Calculated properties

| Crystal | Space group | System | Theory | Computed E_g [eV] | expt. |
|---|---|---|---|---|---|
| In3Rh2 (0001) | P-3m1 | slab thickness = 10.9 Å | DFT-LDA | 0.00 | - |
| Zn2Rh3Lu3Mg | Amm2 | - | BEEF-vdW | 0.00 | - |
| Zr3HfN2 (010) | Amm2 | slab thickness = 3.8 Å | HSEsol | 0.00 | - |
| ZrTi2C3 | I4/mmm | - | HSEsol | 0.00 | - |
| Ni4CaSi6 (001) | I-42m | slab thickness = 12.6 Å | GGA-PBEsol | 0.00 | - |
| BaAg3Sb2 | C2/m | - | r²SCAN | 0.00 | - |
| CdPb2Se2Te (010) | Immm | slab thickness = 6.1 Å | HSE | 1.20 | - |
| Ti2Te3 (100) | C2/m | slab thickness = 12.0 Å | MS-B86bl | 0.00 | - |
| W2Zr | P63/mmc | - | LDA (VWN) | 0.00 | W2Zr (Fd-3m): band gap = 0 eV (a metal, no gap) |
| AuPtLaSi2 (100) | P4/nmm | slab thickness = 10.8 Å | GGA-PBEsol | 0.00 | - |
| NiRu2Y3 (101) | P4/mmm | slab thickness = 9.6 Å | r2SCAN+rVV10 | 0.00 | - |
| Pd2Co3Fe (10-10) | P-3m1 | slab thickness = 4.5 Å | GGA-PBEsol | 0.00 | - |
| NiCuAl4 | P-3m1 | - | HSE | 0.00 | - |
| TcK2Cl6 | - | (111) slab, approximately 11 Å thick, with Cs on the outermost K sites | vdW-DF3-opt1 | 0.00 | - |
| BaLi2As2 | I4/mmm | - | WC | 0.00 | - |
| La3NiSn | P63/mmc | (10-10) surface, 19.2 Å film | v2-sregTM | 0.00 | - |
| CoPt2Pd | P4/mmm | (110) surface, 7.6 Å film | GGA-PBEsol | 0.00 | - |
| HfFr4Te4 | I-42m | - | HSE | 2.91 | - |
| Bi2Te2Se | P21/m | - | HSE | 0.78 | Bi2Te2Se (kawazulite, rhombohedral tetradymite-type, R-3m): band gap = 0.3 eV (single crystal, 295 K, infrared reflectance with Kramers-Kronig analysis) |
| Ga2PtCa | - | (010) slab, approximately 10 Å thick, with Ba on the outermost Ca sites | HSE | 0.00 | - |
| Cs2GeI4 | I4/mmm | - | HSEsol | 1.44 | - |
| MgBaO2 | P4/nmm | - | GGA-PBEsol | 2.67 | - |
| InSrBa | - | (110) slab, approximately 14 Å thick, with La on the outermost Ba sites | r²SCAN | 0.00 | - |
| InAg3Ca (100) | I4mm | slab thickness = 6.2 Å | GGA-PBEsol | 0.00 | - |
| CaSrSi4 (11-20) | P-3m1 | slab thickness = 7.8 Å | HSE | 0.00 | - |
| AuAgCoY8 | Cm | - | TPSS | 0.00 | - |
| MgHf4In5 | P4/mmm | - | r2SCAN+D3(BJ) | 0.00 | - |
| TiZr2HfN4 (110) | P4mm | slab thickness = 11.2 Å | HSE | 0.00 | - |
| CaAu2Zn5 | Immm | - | HISS | 0.00 | - |
| In3CuIr2Mg3 | P-62m | - | HSEsol | 0.00 | - |
| NaFrH2 (100) | P4/nmm | slab thickness = 4.5 Å | HISS | 3.96 | - |
| double perovskite BiLuSr2O6 (010) | - | slab thickness = 8.9 Å | HSE | 2.39 | - |